Calculated properties

Q: What does PET-OMat-S (machine-learned potential) give for ordered In0.5Ga0.5Sb in No. 156?
A: The G_H is 20.87 GPa, the aggregate Young's modulus Y (VRH) is 53.10 GPa, the C11 is 68.27 GPa, the C12 is 27.69 GPa, the C13 is 19.12 GPa and the C33 is 80.81 GPa.

Q: What does DFT (PBE) give for CsCrP2Se7 in C2 (at 1 GPa)?
A: The average volume per atom is 29.2 Å³ per atom.

Task: estimate the DFT (PBE) result for Mg4CuO5 in No. 166.
Answer: net spin moment 0.10 μ_B/atom

Q: What does DFT (PBEsol) give for Mg2SiO4 in Fd-3m (-0.8% uniaxial strain along [110]) (remark: without LO-TO splitting)?
A: The ω_max(Γ) is 815 1/cm.
In the lab, unstrained Mg2SiO4 (Fd-3m) shows a highest zone-centre phonon of 834 cm⁻¹ (Raman).

Task: estimate the DFT (LDA) result for cubic perovskite lead zirconate.
Answer: computed minimum direct band gap 2.352 eV

Q: What does WC give for Ba3SrZr2O8 in Amm2?
A: The computed minimum direct band gap is 3.139 eV.

Task: estimate the DFT (PBEsol) result for fluorite-type Al2Cu (biaxially strained by +3% in the (001) plane) (remark: without LO-TO splitting).
Answer: ω_max(Γ) 310 1/cm

Q: What does DFT (PBE) give for alpha-CTa2 in P-3m1?
A: The frequency of the lowest Γ-point optical mode (negative values denote imaginary frequencies) is 124.5 1/cm.

Task: estimate the TPSS result for a two-dimensional crystal of lead iodide (+2% in-plane biaxial strain).
Answer: CBM depth below vacuum 4.01 eV

Q: What does DFT (PBE) give for BaPbSn2O6 in No. 38?
A: The computed minimum direct band gap is 1.305 eV.

Task: estimate the PET-MAD-S 1.6 (machine-learned potential) result for Sn2PbSi in No. 115.
Answer: average volume per atom 32.6 Å³ per atom

Q: What does DFT (PBE) give for manganese selenide in No. 194 (same cell size and shape as MnTe)?
A: The average nearest-neighbour interatomic distance is 2.863 Å and the ⟨d_NN⟩ (Se site, 6-fold coordination) is 2.864 Å.